Calculated properties

When C4 Si5 Sn1 [R3m] (at 3 GPa) is calculated with rev-vdW-DF2, the lattice parameter a is 3.062 Å, the unit cell dimension c is 48.18 Å, the density ρ is 3.912 g/cm3, the average nearest-neighbor distance is 1.907 Å, the shortest center-to-vertex distance in the Sn coordination polyhedron is 2.256 Å and the longest center-to-vertex distance in the Sn coordination polyhedron is 2.256 Å.
As measured, HfO2 (P21/c) has a = 5.117, b = 5.175, c = 5.291 Å (on the paper's own axes). As measured, unstrained HfO2 (monoclinic, baddeleyite type, P21/c) has a density of 10.108 g/cm³ (298 K, X-ray density). When monoclinic HfO$_2$ (+1.5% uniaxial strain parallel to [100]) is calculated with DFT-PBE, the lattice parameter a is 5.245 Å, the b is 5.189 Å, the unit cell dimension c is 5.339 Å, the density ρ is 9.779 g/cm3, the average nearest-neighbor distance is 2.099 Å and the longest center-to-vertex distance in the O coordination polyhedron is 2.263 Å.
When Ge1 Si1 [R3m] ((11-20)-plane biaxial strain: +0.5%) is calculated with DFT-PBEsol, the lattice parameter a is 3.934 Å, the unit cell dimension c is 38.57 Å, the density ρ is 3.896 g/cm3, the average nearest-neighbor distance is 2.393 Å, the shortest center-to-vertex distance in the Ge coordination polyhedron is 2.402 Å and the longest center-to-vertex distance in the Ge coordination polyhedron is 2.462 Å.
When Ag1 Ge2 O6 V1 [C2/c] is calculated with PBE+U, the lattice parameter a is 10.27 Å, the b is 9.071 Å, the unit cell dimension c is 5.638 Å and the β (conventional cell) is 106.9 °.
Experimentally, CsMgCl3 (P63/mmc) has a = 7.269, c = 6.187 Å (hexagonal, CsNiCl3 type, single crystal, X-ray diffraction) and a density of 3.09 g/cm³ (hexagonal, CsNiCl3 type, single crystal, X-ray density). When hexagonal CsMgCl$_3$ [P6$_3$/mmc] is calculated with DFT-PBE, the lattice parameter a is 7.434 Å, the unit cell dimension c is 6.261 Å, the density ρ is 2.921 g/cm3, the average nearest-neighbor distance is 2.760 Å, the shortest center-to-vertex distance in the Cl coordination polyhedron is 2.520 Å and the longest center-to-vertex distance in the Cl coordination polyhedron is 2.520 Å.
We ran DFT-PBEsol on Co4FePt3 [I4/mmm] and found that its lattice parameter a is 5.249 Å, its unit cell dimension c is 7.239 Å, its density ρ is 14.60 g/cm3, its average nearest-neighbor distance is 2.592 Å, its shortest center-to-vertex distance in the Fe coordination polyhedron is 2.592 Å and its longest center-to-vertex distance in the Fe coordination polyhedron is 2.625 Å.
In the lab, CuSe2 (Pnnm) shows a = 5.023, b = 6.196, c = 3.747 Å (diffraction, on the paper's own axes). When CuSe2 [Pnnm] is calculated with DFT-PBE, the lattice parameter a is 5.053 Å, the b is 6.242 Å, the unit cell dimension c is 3.811 Å, the density ρ is 6.120 g/cm3 and the average nearest-neighbor distance is 2.440 Å.
When Co1 Ni4 Si10 [C2/m] (+3% uniaxial strain parallel to [010]) is calculated with DFT-PBE, the lattice parameter a is 12.68 Å, the b is 3.948 Å, the unit cell dimension c is 9.330 Å, the density ρ is 4.757 g/cm3, the average nearest-neighbor distance is 2.331 Å and the shortest center-to-vertex distance in the Si coordination polyhedron is 2.312 Å.
We ran DFT (LDA) on Cd6 S2 Se1 Te3 [Cm] ((001)-plane biaxial strain: -2%) and found that its lattice parameter a is 15.76 Å, its b is 4.255 Å, its unit cell dimension c is 10.53 Å, its density ρ is 5.853 g/cm3, its average nearest-neighbor distance is 2.580 Å and its shortest center-to-vertex distance in the S coordination polyhedron is 2.491 Å.
Experimentally, BaMoO3 (Pm-3m) has a = 4.04 Å (perovskite type) and a density of 7.079 g/cm³ (perovskite type, X-ray cell volume). When cubic BaMoO$_3$ is calculated with DFT-PBEsol, the lattice parameter a is 4.011 Å, the density ρ is 7.236 g/cm3, the average nearest-neighbor distance is 2.172 Å, the shortest center-to-vertex distance in the Ba coordination polyhedron is 2.836 Å and the longest center-to-vertex distance in the Ba coordination polyhedron is 2.836 Å.
When Cd3 Hg1 Te4 [P3m1] is calculated with DFT-PBEsol, the lattice parameter a is 4.591 Å, the unit cell dimension c is 30.10 Å, the density ρ is 6.336 g/cm3 and the average nearest-neighbor distance is 2.814 Å.
We ran DFT-PBEsol on Hf2 O8 Si1 W1 [P3m1] (at 8 GPa) and found that its lattice parameter a is 5.639 Å, its unit cell dimension c is 10.25 Å, its density ρ is 4.100 g/cm3, its average nearest-neighbor distance is 1.741 Å, its shortest center-to-vertex distance in the W coordination polyhedron is 1.817 Å and its longest center-to-vertex distance in the W coordination polyhedron is 1.837 Å.
When Bi1 Ga1 Mg10 [C2] is calculated with DFT-PBE (remark: doubtful: the k-mesh, or the interpolation on it, may be too coarse), the lattice parameter a is 10.83 Å, the unit cell dimension c is 9.672 Å and the β (conventional cell) is 106.6 °.
When ZrTi7N4 [Amm2] (-1% uniaxial strain along [001]) is calculated with DFT-PBE, the lattice parameter a is 6.158 Å, the b is 7.025 Å, the unit cell dimension c is 7.109 Å, the density ρ is 5.209 g/cm3, the average nearest-neighbor distance is 2.074 Å and the shortest center-to-vertex distance in the Ti coordination polyhedron is 2.029 Å.
We ran DFT-PBEsol on Nb1 P2 Ta1 [Pc] (Pc atomic arrangement with 38% mixed pairs) and found that its lattice parameter a is 4.691 Å, its b is 9.376 Å, its unit cell dimension c is 6.105 Å, its density ρ is 8.997 g/cm3, its average nearest-neighbor distance is 2.513 Å and its β (conventional cell) is 112.6 °.
When Hf1 O4 Zr1 [Pc] (+1% uniaxial strain parallel to [001]) is calculated with DFT-PBE, the lattice parameter a is 5.098 Å, the b is 5.061 Å, the unit cell dimension c is 5.348 Å, the density ρ is 8.032 g/cm3, the average nearest-neighbor distance is 2.069 Å and the shortest center-to-vertex distance in the Hf coordination polyhedron is 2.042 Å.